Compound & Space group & System & measured & Method & Remark & Result \\
\hline
BN$_{4}$PSi & R3, No. 146 & - & - & DFT-PBEsol & - & bulk modulus B 213 GPa \\
boron monoselenide & R$\bar{3}$m, No. 166 & -1% equibiaxial strain in (0001) & - & DFT (LDA) & - & strain energy E$_{s}$ 3.092 meV atom⁻¹; half-trace of the in-plane stress tensor (compression negative) -3.085 GPa \\
Li$_{4}$N$_{2}$Zn & R$\bar{3}$m, No. 166 & - & - & DFT-PBEsol & - & lowest zone-center optical phonon frequency (negative if imaginary) 205.1 1/cm; mean high-frequency relative permittivity 5.603; isotropic average of the lattice thermal conductivity tensor at 300 K 6.637 W m-1 K-1; in-plane (⊥ c) lattice thermal conductivity at 300 K 5.471 W m-1 K-1; c-axis phonon thermal conductivity κ$_{ph}$ at T = 300 K 8.969 W m-1 K-1; Tr(κ$_{L}$)/3 at 300 K with zero isotopic mass variance 6.803 W m-1 K-1 \\
dipotassium ditelluride & Pbam, No. 55 & -0.8% equibiaxial strain in (001) & - & DFT (LDA) & - & computed minimum direct energy gap 0.909 eV \\
Al$_{2}$S$_{2}$Te & I4$_{1}$md, No. 109 & - & - & DFT-PBEsol & - & isotropically averaged refractive index n(λ → ∞) 2.440; birefringence Δn (n$_{e}$ − n$_{o}$) -0.060 \\
Nb3Pd2 & I4/mmm & - & - & r2SCAN-L & doubtful: it includes the strain energy of another functional's geometry & ΔH$_{f}$ -0.22 eV per atom \\
AlPt$_{4}$Ti & Cmmm, No. 65 & - & - & optB86b-vdW & - & computed band gap E$_{g}$ 0.00 eV \\
Ti2NiSi2 & P4/mbm & - & - & hybrid DFT (HSE06) & without LO-TO splitting & top zone-centre optical mode 488 1/cm \\
ordered PbSe$_{0.25}$Te$_{0.75}$ & P4/mmm, No. 123 & - & - & SevenNet-0 (machine-learned potential) & without LO-TO splitting & top zone-centre optical mode 110 1/cm \\
Al$_{3}$CCr$_{8}$ & P422, No. 89 & - & - & PET-OMat-S (machine-learned potential) & - & elastic stiffness c44 72.98 GPa; Voigt-Reuss-Hill Poisson ratio ν$_{VRH}$ 0.345; isotropic aggregate V$_{P}$ 6.382 km/s; v$_{t}$ (polycrystal) 3.101 km/s; Debye characteristic temperature from elastic data 453.4 K \\
Cu$_{2}$Pt$_{3}$W & P4/mmm, No. 123 & - & - & MS-PBEl & - & DOS within ~0.2 eV of E$_{F}$ 0.550 states/eV per atom \\
NiTi$_{2}$ & I4/mmm, No. 139 & -1.2% equibiaxial strain in (001) & unstrained NiTi2 (Fd-3m): volume 14.94 Å³/atom (diffraction) & HISS & - & volume 14.2 Å^3/atom \\
mercury dibromide & P3m1, No. 156 & - & HgBr2 (Cmc21): band gap 3.3 eV & MS2 & - & computed minimum direct energy gap 1.974 eV \\
AlAsSZn & R3m, No. 160 & +2% equibiaxial strain in (10$\bar{1}$0) & - & DFT-PBEsol & - & volume 21.6 Å^3/atom \\
ordered Mg$_{0.5}$Zn$_{0.5}$S$_{0.875}$Se$_{0.125}$ & P3m1, No. 156 & - & - & PET-OMat-S+D3(BJ) (machine-learned potential) & - & ΔH$_{f}$ -1.13 eV per atom \\
ordered Cd$_{0.5}$Zn$_{0.5}$SnAs$_{2}$ & I$\bar{4}$, No. 82 & P = 3 GPa & - & DFT-PBEsol & - & volume 25.2 Å^3/atom \\